formula & space group & system & functional & result & experiment \\
\hline
molybdenum(IV) selenide & - & two-dimensional crystal & DFT-PBE & IP 5.35 eV & - \\
Al3PAsSb & P3m1 & - & PET-OMat-S (machine-learned potential) & C44 31.16 GPa; ν_H 0.265; estimated Vickers hardness (empirical correlation) 5.233 GPa; longitudinal sound speed in the polycrystalline material 5.591 km s⁻¹; shear sound speed (polycrystalline) 3.164 km s⁻¹; Θ_D (elastic) 359.8 K & - \\
ordered Sc0.875In0.125N & P2/m & -1.2% uniaxial strain parallel to [001] & PET-OMAD-S (machine-learned potential) & energy difference ΔE with respect to the unstrained lattice 1.923 meV/atom; uniaxial stress σ (positive in tension) -4.453 GPa & - \\
olivine dimagnesium silicate & - & at 7.5 gigapascals & PET-OMat-S+D3(BJ) (machine-learned potential) & average volume per atom 9.9 Å3/atom & Mg2SiO4 (Pnma) at ambient pressure: volume = 10.34 Å³/atom (diffraction) \\